Benchmark for LiMgPdSn-type MnFeCoSi

Net moment
- expt.: 1.025 μB (saturation moment per atom, 5 K, SQUID magnetometry)
- calculated, DFT-r2SCAN: 1 μB/atom
- calculated, DFT-PBE: 1 μB/atom
- calculated, vdW-DF-cx: 1 μB/atom
- calculated, BEEF-vdW: 1 μB/atom
- calculated, DFT (LDA): 0.901 μB/atom
- calculated, DFT-PBEsol: 1 μB/atom
- calculated, r2SCAN+rVV10: 1 μB/atom
- calculated, PBEsol+SOC: 1 μB/atom
- calculated, r2SCAN-L: 1 μB/atom
- calculated, BLYP: 1.003 μB/atom

Lattice constant a
- expt.: 5.658 Å (polycrystal, 295 K, X-ray diffraction)
- expt.: 5.66 Å (powder XRD)
- calculated, DFT (LDA): 5.481 Å
- calculated, DFT-PBEsol: 5.534 Å
- calculated, DFT-PBE: 5.599 Å